crystal  symmetry  case  method  remark  result  experiment
orthorhombic LiYAgP2  Pmmm  uniaxially strained by +1% along [010]  GGA-PBEsol  -  maximum distance from P to its first-shell neighbors 2.208 angstrom; mean transverse strain ε_trans -0.321 %  -
trigonal TiMoCN  P3m1  -  rSCAN  -  DOS near EF (about ±0.2 eV) 0.344 states/eV per atom  -
γ-CaSO4  P6222  -  GGA-PBEsol  -  volume 14.6 A^3/atom  volume = 14.72 Å³/atom (diffraction)
monoclinic Y6ScAlN8  P2/m  uniaxially strained by +1% along [100]  PET-MAD-S 1.6 (machine-learned potential)  -  strain energy Es 0.929 meV atom⁻¹; uniaxial tensile stress (negative in compression) 2.189 GPa  -
monoclinic Zr5C2N3  C2/m  +5.4% shear deformation between [010] and [100]  GGA-PBE  -  DOS near EF (about ±0.2 eV) 0.250 states/eV per atom; strain energy Es 21.42 meV atom⁻¹; shearing stress 10.17 GPa  -
V2ZrTi2N5  Cm  -  rev-vdW-DF2  -  calculated bandgap 0.00 eV  -
trigonal InAl2P3  P3m1  (0001)-plane biaxial strain: -2.4%  GGA-PBE  -  effective mass of electrons 0.34 mₑ  -
monoclinic AlTaCl8  P2  -  PBEsol0  -  calculated direct band gap 4.648 eV  -
monoclinic ordered PtGe0.25Si0.75  Pm  -  SCAN  -  DOS near EF (about ±0.2 eV) 0.217 states/eV per atom  -
orthorhombic PbH2  Pnma  -  GGA-PBEsol  without LO-TO splitting  ω_max(Γ) 1346 cm^-1  -
trigonal PtHgIn  P3m1  -  WC  -  DOS near EF (about ±0.2 eV) 0.389 states/eV per atom  -
ReWS2Se2  -  two-dimensional structure, constrained to the NbWS2Se2 lattice  GGA-PBE  -  DOS near EF (about ±0.2 eV) 0.480 states/eV per atom; spin polarization around the Fermi energy 3.04 %; maximum spin magnetic moment on a single atom 0.072 μ_B  -
orthorhombic MnSeO4  Pnma  -  LDA+U  not the ground state  magnetic moment per atom 0.83 μ_B/atom  -
trigonal CoAgSn2  P-3m1  -  GGA-PBE  -  volume 20.7 A^3/atom  -
ZnPd5Br2  -  sheet  GGA-PBE  -  workfunction 4.97 eV  -
tetragonal WCoSi2  P4/mmm  -  GGA-PBEsol  -  DOS near EF (about ±0.2 eV) 0.746 states/eV per atom  -
tetragonal TaPdGe  P4/nmm  -  GGA-PBEsol  -  calculated bandgap 0.00 eV  -
monoclinic MnSnN2  C2/m  (010) in-plane biaxial strain of +2.4%, no out-of-plane cell relaxation  GGA-PBE  -  magnetic moment per atom 0.00 μ_B/atom  -
Cd2Zn6SeS5Te2  Cmm2  +2% biaxial strain in the (001) plane  GGA-PBE  -  maximum distance from Cd to its first-shell neighbors 2.653 angstrom; strain perpendicular to the (001) plane -2.456 %  -
cubic Zr3Cu  Pm-3m  -  revPBE  -  volume 20.5 A^3/atom  -
W3Ta4  R-3m  -  EAM (force field)  doubtful: it relaxed to a cell whose proportions differ from the given one's by over 8%; without LO-TO splitting  ω_max(Γ) 153 cm^-1  -
cubic CsBr  Pm-3m  constrained to the TlBr lattice  GGA-PBEsol  -  elastic stiffness constant C44 33.72 GPa; ν (Hill average) 0.303; longitudinal acoustic velocity (polycrystalline average) 3.709 km s⁻¹; transverse sound velocity vt of the polycrystalline aggregate 1.973 km s⁻¹; elastic Debye temperature θD 211.6 K  unstrained CsBr (CsCl structure, Pm-3m): Poisson's ratio = 0.266 (polycrystal, 298 K, Voigt-Reuss-Hill average of single-crystal constants, from single-crystal elastic constants), longitudinal speed of sound = 2.464 km/s (polycrystal, derived from elastic constants and density, VRH average), Debye temperature = 123 K (298 K, from Debye-Waller factors, X-ray/neutron diffraction or Mossbauer); unstrained CsBr (CsCl type, Pm-3m): transverse speed of sound = 1.408 km/s (single crystal, 298 K, Hill average of single-crystal constants, ultrasonic pulse)
tetragonal Sr3CoFe2O6  P4/mmm  -  GGA-PBEsol  -  DOS near EF (about ±0.4 eV) 0.529 states/eV per atom; spin polarization around the Fermi energy -66.33 %; maximum spin magnetic moment on a single atom 2.482 μ_B  -
Sn2SSe  Pmn21  -1.5% biaxial strain in the (010) plane  HSE  -  calculated bandgap 0.77 eV  -
TiTaCo2Si2  Pmn21  -  GGA-PBEsol  -  lattice parameter a 3.640 angstrom; cell parameter along the b axis 6.112 angstrom; cell parameter along the c axis 6.897 angstrom; ρ_calc 8.720 g/cm3; average nearest-neighbour interatomic distance 2.369 angstrom; d_min(Ti–first shell) 2.582 angstrom  -
Ge3Si5  Amm2  -  CHGNet 0.3.0 (machine-learned potential)  -  volume 21.6 A^3/atom  -
orthorhombic Pt3Fe  Cmmm  (001)-plane biaxial strain: +1.5%  PET-OMat-S (machine-learned potential)  -  volume 15.2 A^3/atom  unstrained Pt3Fe (Pm-3m): volume = 14.42 Å³/atom (diffraction)
hexagonal BaTiIr6Si4  P6/mmm  -  PET-OMat-S (machine-learned potential)  -  volume 16.8 A^3/atom  -
SiO2  P6322  -  r²SCAN  -  calculated direct band gap 6.219 eV  SiO2 (P42/mnm): optical gap = 8.75 eV (single crystal, 290 K, optical absorption threshold)
trigonal ordered Mg0.75Hg0.25S  P3m1  constrained to the Cd3HgS4 lattice  HSE06@PBE  -  calculated bandgap 2.02 eV  -
fcc Co  -  -  r²SCAN  -  DOS near EF (about ±0.2 eV) 0.646 states/eV per atom; ⟨vF⟩ 5.414 10⁵ m/s; spin polarization around the Fermi energy -61.03 %; Hill-averaged shear modulus GH 108.6 GPa; Hill-averaged Young's modulus 278.5 GPa; elastic stiffness constant C11 287.9 GPa  Young's modulus = 199.7 GPa (β (fcc), 298 K), C11 = 225 GPa (298 K); Co (P63/mmc): shear modulus = 74.82 GPa (polycrystal, 298 K)
tetragonal Na2NiCoAs2  P-4m2  -  WC  -  calculated bandgap 0.00 eV  -